Q: What does HSE06 give for a neutral Mo vacancy in Ti2MoRu (space group P4/mmm) (32-atom cell)?
A: The average DOS within approximately ±0.4 eV of the Fermi level is 0.729 states/eV per atom.

Q: What does PBEsol give for LaVO3 (space group R-3c) (remark: not the ground state)?
A: The average DOS within approximately ±0.4 eV of the Fermi level is 0.496 states/eV per atom, the spin polarisation of the electronic states near the Fermi level is 81.85 % and the maximum local spin moment is 1.484 μB.
In experiments on LaVO3 (distorted perovskite), the ordered moment is 1.3 μB (for V, 4.2 K, neutron diffraction).

Task: estimate the HSEsol result for Ni4ZnO5 (space group Immm) (remark: not the ground state).
Answer: maximum local spin moment 1.750 μB

Task: estimate the r²SCAN+rVV10 result for Co2PdNi2 (space group R-3m).
Answer: net magnetic moment μ 1.1 μ_B/atom

Q: What does HSE06 give for α-Y2Si2O7?
A: The length of lattice vector a is 6.604 angstrom, the cell parameter along the b axis is 6.636 angstrom and the lattice parameter c is 12.04 angstrom.
As measured, Y2Si2O7 (P-1) has a = 6.587, b = 6.639, c = 12.032 Å (X-ray powder diffraction, on the paper's own axes).

Q: What does r2SCAN give for Ta4CS5 (space group C2/m)?
A: The shortest interatomic distance is 2.101 angstrom.

Q: What does r²SCAN+D3(BJ)-ATM give for the (10-11) facet of Hf2CN4 (space group P-3m1) (d_slab = 5.7 Å)?
A: The calculated energy band gap is 3.2 eV.

Q: What does r²SCAN+SOC give for the (11-20) facet of Ti2GaC (space group R-3m) (d_slab = 6.1 Å)?
A: The average DOS within approximately ±0.2 eV of the Fermi level is 0.740 states/eV per atom.

Task: estimate the PBEsol result for Ti8Pd2CoCu (space group C2/m) (remark: doubtful: it relaxed to a cell whose proportions differ from the given one's by over 8%).
Answer: formation energy per atom -0.3 eV/atom

Task: estimate the SCAN+rVV10 result for the (11-20) facet of MgPb2SSe2 (space group P3m1) (d_slab = 6.1 Å).
Answer: IP 4.9 eV

Task: estimate the HSE06 result for ScTa6Nb2 (space group Immm).
Answer: calculated energy band gap 0.0 eV

Task: estimate the PBEsol result for Sr2Pb4Te3Se3 (space group C2/m).
Answer: volume 32 Å³/atom

Q: What does r2SCAN give for a substitutional nitrogen impurity at the oxygen site (next to 2 La, 1 Lu and 1 Y) in La3Y2LuO9 (space group P3m1) (3.7% N-doped)?
A: The net spin magnetisation per cell is 1 μB and the maximum local spin moment is 0.752 μB.

Task: estimate the PBEsol result for the (10-11) facet of CdCo2F6 (space group P-31m) (d_slab = 13.2 Å).
Answer: maximum local spin moment 2.613 μB

Task: estimate the HSE06 result for the (110) surface of YWC2 (space group Pnma) (4.3 Å film).
Answer: average DOS within approximately ±0.2 eV of the Fermi level 0.186 states/eV per atom

Task: estimate the PBEsol result for a substitutional gold impurity at the palladium site in potarite (PdHg) (10% Au-doped).
Answer: average DOS within approximately ±0.4 eV of the Fermi level 0.305 states/eV per atom